Calculated properties

chalcopyrite CuInSe2 [I-42d] / HSE06+D3(BJ) (remark: doubtful: differences from other cells or methods may come from unequal k-meshes, smearings or other settings) / computed band gap 0.67 eV [observed: band gap 1.04 eV (chalcopyrite, 300 K)]
GaMnNi₂, (100) film, ~8 Å thick ({110} of the parent tetragonal lattice) / PBEsol / computed band gap 0.00 eV
MgTe₂Zn [R3m, rhombohedral] / PBEsol / computed band gap 1.30 eV
α-Li₂O (111) surface, film 13.2 angstroms in thickness / HSE06@PBE / computed band gap 4.32 eV [observed: bulk Li2O (Fm-3m): band gap 8.0 eV]
AsBaNi₂P (100) surface [I4mm, tetragonal], film 4.0 angstroms in thickness / PBEsol / computed band gap 0.00 eV
CdLi₂O₄Si [Pmm2, orthorhombic] / PBE0@PBE / computed band gap 3.97 eV
zinc-blende SiGe [F-43m], (110) surface, 5.9 Å film, hydrogen-capped / HSEsol / computed band gap 2.15 eV [observed: Si0.5Ge0.5 (alloy, amorphous): optical gap 1.45 eV (film, hydrogenated a-Si,Ge:H, about 50 at.% Ge, glow discharge, Tauc plot)]
CdI2-type MgI2 [P-3m1], sheet, 1 layer / HSE06+D3(BJ) / computed band gap 4.60 eV
C₂GeSn [R3m, rhombohedral] / PBE / computed band gap 0.00 eV
AlGaN₂, (100) film, approximately 10 Å in thickness, {11-20}-oriented in the parent hexagonal frame, antimony in place of the outermost aluminum / PBEsol / computed band gap 2.20 eV
AlGaO₃ [R3̄, rhombohedral] / PBE0@PBE / computed band gap 6.26 eV [observed: AlGaO3 (alloy, R-3c): band gap 6.45 eV (film, XPS energy-loss onset)]
lonsdaleite (C) [P6₃/mmc, hexagonal], (0001) surface plane, slab thickness 14.6 Å, H-passivated / PBE / computed band gap 2.31 eV [observed: bulk C (diamond, Fd-3m): band gap 5.4 eV (0 K)]
Mg₃SSe₂ (101̄0) surface [P3̄m1, trigonal], film 13.1 angstroms in thickness / HSE06@PBE / computed band gap 1.76 eV
NW, (10-10) film, approximately 8 Å thick, with In on the outermost W sites / PBE / computed band gap 0.00 eV
Hf₃S₈Ti [P2/m, monoclinic], sheet, 1 monolayer / LDA / computed band gap 0.66 eV
rutile-type O₂Si (110) surface, film 6.0 angstroms in thickness / HSE06@PBE / computed band gap 6.07 eV [observed: bulk O2Si (P42/mnm): optical gap 8.75 eV (single crystal, 290 K, optical absorption threshold)]
HfS₂Se₂Sn [Cm, monoclinic] / PBE+D3(BJ) / computed band gap 0.62 eV
InSb (010) surface [Pmmn, orthorhombic], film 9.1 angstroms in thickness / LDA / computed band gap 0.00 eV [observed: bulk InSb (ZnS type, F-43m): band gap 0.17 eV (298 K)]
P₂SSi₂ [Cmc2₁, orthorhombic] / PBEsol / computed band gap 1.22 eV
As₂Ga₂InSb [P3m1, trigonal] / HSE06 / computed band gap 0.00 eV
AsCl₂K₄Na₄P [Pm, monoclinic] / HSE03 / computed band gap 0.44 eV
NaCuMoN2 [P-4m2] / PBE / computed band gap 0.00 eV
Ge₄PbSiSn₂ [Pm, monoclinic] / r2SCAN+SOC / computed band gap 0.00 eV
CuLaOSe (100) surface [P4/nmm, tetragonal], film 4.0 angstroms in thickness / HSE06 / computed band gap 2.08 eV [observed: bulk CuLaOSe (P4/nmm): band gap 2.8 eV (powder, diffuse reflectance absorption edge)]